We ran PBEsol on LiAg2SbSe4 (space group I-4) and found that its calculated largest eigenvalue gap in the neighborhood of the Fermi level is 0.646 eV and its calculated HOMO-LUMO gap is 0.125 eV.
When Fe on the Ge site (6-fold site) in post-titanite CaGe2O5 (1 in every 8 substituted) is calculated with LDA (remark: doubtful: the result may owe much to the strain of another method's geometry), the calculated largest eigenvalue gap in the neighborhood of the Fermi level is 0.694 eV and the calculated HOMO-LUMO gap is 0.133 eV.
We ran HSE06 on Cd on the Li site in CsLi2H6N3 (space group Cmcm, no. 63) (25% Cd-doped) and found that its calculated largest eigenvalue gap in the neighborhood of the Fermi level is 2.671 eV and its calculated HOMO-LUMO gap is 0.000 eV.
We ran DD-r2SCANH on ZrGe2Si3N8 (space group Cc, no. 9) and found that its calculated largest eigenvalue gap in the neighborhood of the Fermi level is 5.212 eV and its calculated HOMO-LUMO gap is 5.212 eV.
When S on the As site in BaCuAs (space group I4_1md, no. 109) (1 in every 10 substituted) is calculated with HSE06, the calculated largest eigenvalue gap in the neighborhood of the Fermi level is 0.704 eV and the calculated HOMO-LUMO gap is 0.000 eV.
We ran HSE06 on Cs3As2Cl9 (space group P-3m1) and found that its calculated largest eigenvalue gap in the neighborhood of the Fermi level is 3.319 eV and its calculated HOMO-LUMO gap is 3.319 eV.
We ran HSE06 on Pb substituting for Sn in SnGe2Si5 (space group Amm2) (1 in 4) and found that its calculated largest eigenvalue gap in the neighborhood of the Fermi level is 0.213 eV and its calculated HOMO-LUMO gap is 0.213 eV.
We ran HSE06 on calcium titanium oxide (space group Imma, no. 74) and found that its calculated largest eigenvalue gap in the neighborhood of the Fermi level is 3.752 eV and its calculated HOMO-LUMO gap is 3.752 eV. In the lab, CaTiO3 (Pnma) shows a band gap of 3.2 eV (powder, 295 K, UV-vis absorption).
We ran HSE06 on Bi on the Se site (4-fold site) in Sr2SnSe4 (space group Ama2, no. 40) (1 in every 16 substituted) and found that its calculated largest eigenvalue gap in the neighborhood of the Fermi level is 1.004 eV, its calculated HOMO-LUMO gap is 1.004 eV, its total spin magnetic moment of the cell is 1 Bohr magnetons and its largest atomic spin magnetic moment is 0.348 Bohr magnetons.
When ReSTe (space group I-4m2, no. 119) is calculated with HSE06, the calculated largest eigenvalue gap in the neighborhood of the Fermi level is 0.545 eV and the calculated HOMO-LUMO gap is 0.545 eV.
We ran PBEsol on Zn on the Cu site in CuAsO4 (space group I-4, no. 82) (1 in every 4 substituted) and found that its calculated largest eigenvalue gap in the neighborhood of the Fermi level is 2.337 eV and its calculated HOMO-LUMO gap is 0.000 eV.
We ran r²SCAN on neutral interstitial La in CsLaPbF6 (space group P3, no. 143) (cell size N_atoms = 27) and found that its calculated largest eigenvalue gap in the neighborhood of the Fermi level is 2.896 eV.
We ran r2SCAN+rVV10 on a neutral O vacancy (site 4 of 6) in ScZn3InO6 (space group R3m, no. 160) (cell size N_atoms = 33) and found that its calculated largest eigenvalue gap in the neighborhood of the Fermi level is 0.635 eV and its calculated HOMO-LUMO gap is 0.376 eV.
We ran LDA on ScIn3GaN5 (space group R3m, no. 160) and found that its calculated largest eigenvalue gap in the neighborhood of the Fermi level is 0.589 eV and its calculated HOMO-LUMO gap is 0.589 eV.
When Cl substituting for I in Cs3Au2I (space group P4/mmm) (1 in 4) is calculated with HSE06, the calculated largest eigenvalue gap in the neighborhood of the Fermi level is 1.982 eV and the calculated HOMO-LUMO gap is 1.982 eV.
We ran HSE06 on Pb substituting for Ag in Ag2O3 (space group Fdd2) (1 in 12) and found that its calculated largest eigenvalue gap in the neighborhood of the Fermi level is 1.603 eV and its calculated HOMO-LUMO gap is 0.000 eV.
When Ga on the Si site in gittinsite (CaZrSi2O7) (1 in every 6 substituted) is calculated with r²SCAN, the calculated largest eigenvalue gap in the neighborhood of the Fermi level is 4.818 eV and the calculated HOMO-LUMO gap is 0.454 eV.
When a neutral Se vacancy (site 3 of 4) in HgZn3Se4 (space group P3m1, no. 156) (cell size N_atoms = 32) is calculated with PBEsol+D3(BJ), the calculated largest eigenvalue gap in the neighborhood of the Fermi level is 0.614 eV and the calculated HOMO-LUMO gap is 0.614 eV.
We ran vdW-DF on NaMgIrH6 (space group F-43m, no. 216) and found that its calculated largest eigenvalue gap in the neighborhood of the Fermi level is 3.882 eV and its calculated HOMO-LUMO gap is 3.882 eV.
We ran HSE06 on KNa2AsS4 (space group I-42m, no. 121) and found that its calculated largest eigenvalue gap in the neighborhood of the Fermi level is 3.158 eV and its calculated HOMO-LUMO gap is 3.158 eV.
We ran DSH on Cl on the Se site (3-fold site) in Cs2BaCd2Se4 (space group C2/m, no. 12) (1 in every 12 substituted) (remark: doubtful) and found that its calculated largest eigenvalue gap in the neighborhood of the Fermi level is 1.211 eV.
When Ta on the Ti site in Mg2ZrTiO6 (space group P4mm, no. 99) (1 in every 4 substituted) is calculated with LDA, the calculated largest eigenvalue gap in the neighborhood of the Fermi level is 3.286 eV and the calculated HOMO-LUMO gap is 0.000 eV.
We ran HSE06 on BaPdI4O12 (space group P1, no. 1) and found that its calculated largest eigenvalue gap in the neighborhood of the Fermi level is 3.939 eV and its calculated HOMO-LUMO gap is 3.939 eV. In the lab, it shows a band gap of 1.97 eV (UV-vis diffuse reflectance).
We ran CAM-B3LYP on Cl substituting for Br (15-fold site) in Sr7H12Br2 (space group P-6) (1 in 6) and found that its calculated largest eigenvalue gap in the neighborhood of the Fermi level is 8.153 eV and its calculated HOMO-LUMO gap is 8.153 eV.